Simulation summary

orthorhombic-I zirconium dioxide (No. 61)
functional: r²SCAN
remark: without LO-TO splitting
ω$_{max}$(Γ): 786 cm-1
lab value: ZrO2 (monoclinic, P21/c): highest zone-centre phonon 753 cm⁻¹ (powder, Raman spectroscopy)

rhombohedral Bi (R-3m), holes
functional: HSE06 + spin-orbit coupling
maximum PF/τ at room temperature with a Seebeck coefficient of at least 100 μV/K in magnitude: 53 ×10¹⁰ W/(m K² s)